First-principles data

Within HSE06, Sc$_2$InN$_3$ in Cmcm is found to have a cell volume per atom of 11.7 Å3/atom.
NiAl$_4$Si in P4/mmm was studied in AM05, where its D(E) averaged from about 0.2 eV below to about 0.2 eV above E$_F$ equals 0.321 states/eV per atom.
Within LDA, Rh$_3$Al$_5$ in Fmm2 is found to have a D(E) averaged from about 0.2 eV below to about 0.2 eV above E$_F$ of 0.407 states/eV per atom.
Sr4Al6O12Te in I-43m was studied in LC-ωPBE, where its cell volume per atom equals 18.0 Å3/atom.
Within r2SCAN, In$_2$Ga$_3$N$_2$As$_3$ in Imm2 is found to have a theoretical density of 5.891 g/cm3, a mean nearest-neighbour distance of 2.247 Å, an a of 3.753 Å, a lattice constant b of 3.874 Å, a lattice parameter c of 26.82 Å and a N-site bond length averaged over the 4 nearest neighbours of 2.170 Å.
Ga$_3$AlN$_3$Sb in Cm was studied in PET-OMat-S (machine-learned potential) (remark: without LO-TO splitting), where its top zone-centre optical mode equals 567 cm^-1.
BeCd$_4$SSe$_4$ in Imm2 was studied in PET-OMAD-S (machine-learned potential), where its formation energy from the elements equals -0.58 eV/atom.
Within r2SCAN, BaSr$_3$CaO$_5$ in Cm is found to have an average electronic part of the relative permittivity of 3.626 and a direction-averaged n(0) of 1.904.
Within optB86b-vdW, Hf$_2$ZnN in R$\bar{3}$m is found to have a calculated bandgap of 0.00 eV.
Within PBEsol, MgZrAu$_2$ in P6$_3$/mmc is found to have a stiffness matrix element C33 of 283.6 GPa, a stiffness matrix element C44 of 36.79 GPa, a Poisson's ratio (Voigt–Reuss–Hill average) of 0.317, a longitudinal sound speed in the polycrystalline material of 4.215 km s⁻¹, a transverse sound velocity v$_t$ of the polycrystalline aggregate of 2.182 km s⁻¹ and an elastic Debye temperature θ$_D$ of 273.0 K.
Within HISS, SbAlF6 in R-3 is found to have a calculated bandgap of 6.60 eV.
Au$_2$Cd$_3$ in R$\bar{3}$m was studied in LDA, where its D(E) averaged from about 0.2 eV below to about 0.2 eV above E$_F$ equals 0.289 states/eV per atom.
akimotoite (MgSiO$_3$) in R$\bar{3}$ (+0.75% uniaxial strain parallel to [1$\bar{1}$00]) was studied in HSE06, where its calculated bandgap equals 8.06 eV. In experiments on unstrained MgSiO3 (enstatite, Pbca), the band gap is 8.8 eV (300 K, normal-incidence specular reflectance).
Within r2SCAN, FeIr$_2$Rh in I$\bar{4}$m2 is found to have a D(E) averaged from about 0.2 eV below to about 0.2 eV above E$_F$ of 0.704 states/eV per atom, an average v$_F$ of 3.998 10⁵ m/s, a spin polarization near E$_F$ of 6.52 % and a largest single-site spin moment (m$_{max}$) of 3.260 μB.
Cu$_2$HfS$_3$ in P2$_1$/m was studied in r2SCAN, where its minimum optical phonon frequency ω$_{min}$ at the Γ point (imaginary modes negative) equals 36.78 cm^-1.
InTaO$_4$ in C2/m was studied in r²SCAN+D3(BJ) (remark: without LO-TO splitting), where its top zone-centre optical mode equals 917 cm^-1. Experimentally, InTaO4 (P2/c) has a highest zone-centre phonon of 829 cm⁻¹ (powder, Raman scattering).